Simulation summary

Within PBE+D3(BJ), HfSn2S6 (C2/m) (under 1.5 GPa pressure) is found to have a longest S–neighbour distance in the first coordination sphere of 2.599 Å and a volumetric strain of -4.215 %.
Within GGA-PBEsol, HfTiN2 (Pmmn) ((001)-plane biaxial strain: +3%) is found to have an average volume per atom of 10.8 Å^3/atom.
Hf2Sn2S7Se (Cm) (under uniaxial strain of +3% in the [001] direction) was studied in HSE, where its calculated min. direct gap equals 0.776 eV.
Within GGA-PBE, Ta4Ti3C7 (Cm) (remark: doubtful: it includes the strain energy of another functional's geometry) is found to have an E_f of -0.84 eV/atom.
Within GGA-PBE, AgAuCuIn (P3m1) (remark: doubtful) is found to have a mean carrier speed at the Fermi energy of 10.31 10⁵ m/s.
In the lab, SrHfO3 (Pnma) shows a band gap of 6.1 eV (film, spectroscopic ellipsometry). cubic SrHfO3 (Pm-3m) was studied in PW91, where its calculated min. direct gap equals 4.039 eV.
Experimentally, ScNbO4 (monoclinic wolframite-type, P2/c) at ambient pressure has a band gap of 4.8 eV (powder, UV-vis diffuse reflectance). Within HSE, ScNbO4 (P-4m2) (at 16 GPa) is found to have a calculated VBM–CBM gap of 3.30 eV.
GeSiO3 (Pm-3m) was studied in GGA-PBEsol, where its polycrystalline Poisson's ratio ν (Hill average) equals 0.254, its v_L (polycrystal) equals 8.933 km/s, its transverse wave speed c_T in a polycrystalline solid equals 5.129 km/s and its Debye temperature from elastic wave velocities equals 809.5 K.